Calculated properties

Within DFT-HSE06, monoclinic copper zinc germanium sulfide (C2, No. 5) is found to have an electron effective mass m* of 0.22 m0. the (10-10) hexagonal Ti<sub>6</sub>PtGe<sub>2</sub> surface (P-62m, No. 189) (6.2 Å thick film) was studied in r²SCAN+SOC, where its electron work function equals 4.13 eV. the (001) orthorhombic SrCuS<sub>2</sub> surface (Cmcm, No. 63) (9.0 Å thick film) was studied in DFT-r2SCAN, where its average nearest-neighbor distance equals 2.392 Å, its z<sub>max</sub> − z<sub>min</sub> of the slab's atomic positions equals 7.037 Å and its minimum atomic pair distance r<sub>min</sub> equals 2.183 Å. A neutral Te vacancy (V<sub>Te</sub>) (site 3 of 5) in rhombohedral Mg<sub>4</sub>CdTe<sub>5</sub> (R3m, No. 160) (30 atoms/cell) was studied in DFT-HSE06, where its mean outward relaxation of the nearest neighbours around the defect equals -0.328 Å and its greatest distance moved by any host atom equals 0.481 Å. Within DFT-PBEsol, Co replacing Fe (Co<sub>Fe</sub>) in tetragonal Fe<sub>2</sub>NiB<sub>2</sub> (P4/mbm, No. 127) (1 out of 16) is found to have a substitution energy of 0.18 eV. Mg replacing Nb (Mg<sub>Nb</sub>) (site 2 of 2) in distorted 1T-niobium ditelluride (1 out of 9) was studied in vdW-DF2, where its mean density of states in a window of roughly ±0.4 eV centred on E<sub>F</sub> equals 0.581 states/eV per atom. A neutral O vacancy (V<sub>O</sub>) in monoclinic Sr<sub>2</sub>Sb<sub>2</sub>O<sub>2</sub>S<sub>3</sub> (C2/m, No. 12) (27 atoms/cell) was studied in TASK, where its computed widest gap in the density of states around E<sub>F</sub> equals 1.498 eV and its computed energy separation between the highest filled and lowest empty states equals 1.498 eV. When undoped Sr2Sb2O2S3 (P21/c) is measured, the band gap is 2.44 eV (powder, diffuse reflectance). A two-dimensional crystal of orthorhombic SrThBr<sub>6</sub> (Pmma, No. 51) (2-layer) was studied in rVV10 (remark: doubtful), where its electron effective mass m* equals 8.94 m0.